Computed values

Experiment gives unstrained ZnO (P63mc) a volume of 11.80 Å³/atom (diffraction). rock salt ZnO (under uniaxial strain of +0.5% in the [001] direction) was studied in rigid-ion Morse (force field), where its cell volume per atom equals 9 Å3/atom.
Cd4Hg2S3TeSe2 in Cm, #8 (-1.2% biaxial strain parallel to (001)) was studied in DFT (PBEsol), where its cell volume per atom equals 27 Å3/atom.
Within DFT (PBEsol), ReB2 in P6_3/mmc, #194 is found to have a cell volume per atom of 9 Å3/atom.
As measured, CaGa2Se4 (Fddd) has a volume of 25.00 Å³/atom (diffraction). Within DFT-LDA, CaGa2Se4 in I422 is found to have a cell volume per atom of 23 Å3/atom.
CsZn2BO3Cl2 in R32 (-1% biaxial strain in the (0001) plane) was studied in DFT (PBEsol), where its cell volume per atom equals 23 Å3/atom.
Within OFR2, Mo4RhPt3 in Amm2, #38 is found to have a cell volume per atom of 15 Å3/atom.
NaAl2S3I in Cm was studied in r2SCAN meta-GGA, where its cell volume per atom equals 27 Å3/atom.
Within r2SCAN meta-GGA, Ba5SrSSe3Te2 in Cm, #8 is found to have a cell volume per atom of 37 Å3/atom.
Experimentally, BAs (F-43m) has a volume of 13.63 Å³/atom (diffraction). wurtzite BAs was studied in r2SCAN meta-GGA, where its cell volume per atom equals 14 Å3/atom.
LaIrGe3 in I4mm, #107 was studied in DFT (PBEsol), where its cell volume per atom equals 20 Å3/atom.
SrAl2S4 in I422 was studied in revTPSS, where its cell volume per atom equals 23 Å3/atom.
Ti2NAs in R3m, #160 was studied in DFT-LDA, where its cell volume per atom equals 12 Å3/atom.
MgPdZn2 in P4/mmm, #123 was studied in DFT (PBEsol), where its cell volume per atom equals 15 Å3/atom.
marcasite IrN2 was studied in optB88-vdW, where its cell volume per atom equals 9 Å3/atom.
LiAg2NbSeS3 in Cm, #8 was studied in vdW-DF3-opt1, where its cell volume per atom equals 26 Å3/atom.
Nb2V2CN3 in Pm was studied in r2SCAN meta-GGA, where its cell volume per atom equals 10 Å3/atom.